compound, symmetry, case, experiment, functional, remark, result
ordered Mg0.2Hg0.8S0.8Se0.2, R3m, -, -, PET-OMat-S (machine-learned potential), without LO-TO splitting, highest-frequency Γ mode without LO–TO splitting 330 cm-1
ordered Ge0.75Si0.25O2, P2/m, at 10 GPa, -, r2SCAN, -, hole effective mass (harmonic mean over directions) 1.250 m₀
ordered MoSe1.5Te0.5, P3m1, -1% uniaxial strain along [11-20], -, MACE-MPA-0+D3(BJ) (machine-learned potential), -, cell volume per atom 21 Å3/atom
ordered InGa0.5Al0.5O3, R3, -, -, PBE, -, cell volume per atom 11 Å3/atom
Al1 As4 Ga6 P3, R3m, +1% biaxial strain in the (0001) plane, -, PBEsol, -, a 3.975 Å; cell length c 67.22 Å; crystal density 4.537 g cm⁻³; average nearest-neighbor distance 2.404 Å; shortest Ga nearest-neighbour distance 2.357 Å; longest center-to-vertex distance in the Ga coordination polyhedron 2.451 Å
Fe1 Sb3 Sc5, P6_3/mcm, -, -, MACE-MPA-0 (machine-learned potential), -, incompressibility 65 GPa
ordered Sn0.5Si0.5C, P6_3mc, +1.5% shear strain between [1-100] and [0001], -, PBEsol, doubtful, conduction-band effective mass 0.31 m₀
Cu2 Li1 Lu1, Fm-3m, -, -, vdW-DF-cx, -, cell volume per atom 16 Å3/atom
SiC, P3m1, +3.38% shear strain between [0001] and [1-100], "unstrained SiC (P63mc): refractive index = 2.68 (single crystal, single value for birefringent crystal); unstrained SiC (phase not stated): electronic permittivity = 6.7 (table mostly at 300 K)", PBEsol, -, "lowest zone-center optical phonon frequency (negative if imaginary) 159.3 cm-1; orientationally averaged electronic relative permittivity εr,∞ 7.177; static refractive index n(0) averaged over directions 2.679"
Ba2PbTiO6, P4mm, -, -, PBE, -, incompressibility 103 GPa
ordered Sn0.5Ge0.5O2, Cmmm, at 2.5 GPa, -, rev-vdW-DF2, -, calculated smallest direct gap 0.490 eV
Hf2 K1 O6 Sc1, Amm2, at 2.5 GPa, -, r2SCAN, doubtful, conduction-band effective mass 2.68 m₀
Ga1 Sn1 Zr6, P-6m2, "-3% biaxial strain in the (0001) plane, other dimensions held", -, PBE, doubtful, total energy per atom referenced to zero strain 33.78 meV/atom
Ga1 In5 P5 Sb1, P3m1, -, -, PBEsol, -, C44 23.44 GPa; Poisson's ratio νH in the Hill approximation 0.296; empirical Vickers hardness estimate 4.432 GPa; longitudinal sound speed in the polycrystalline material 4.537 km s⁻¹; aggregate shear-wave velocity VS 2.443 km s⁻¹; Debye temperature ΘD from the average sound velocity 274.5 K
ordered Hf0.75Ti0.25O2, Cmmm, -, -, AM05+U, doubtful, hole effective mass (harmonic mean over directions) 0.669 m₀
high-temperature tetragonal lanthanum cuprate, -, -, La2CuO4 (Cmce): volume = 13.63 Å³/atom (diffraction), PBE, -, cell volume per atom 14 Å3/atom